Comparing methods with experiment: volume

### β-Sr2CrO4 (Pna21)
| source | value | notes |
|---|---|---|
| r2SCAN+U | 14.71 Å³/atom | calculated |
| expt. | 14.80 Å³/atom | diffraction |

### PbLa3VO8 (Cmcm)
| source | value | notes |
|---|---|---|
| r2SCAN | 16.07 Å³/atom | calculated |
| PBE+U | 16.45 Å³/atom | calculated |
| expt. | 15.94 Å³/atom | 100 K, diffraction |

### C4H8ClN5 (P-1)
| source | value | notes |
|---|---|---|
| r2SCAN+rVV10 | 9.36 Å³/atom | calculated |
| expt. | 9.85 Å³/atom | 291 K, diffraction |

### Pr(HPO3)(H2PO2)·2H2O (P212121)
| source | value | notes |
|---|---|---|
| r2SCAN+rVV10 | 11.11 Å³/atom | calculated |
| expt. | 11.59 Å³/atom | diffraction |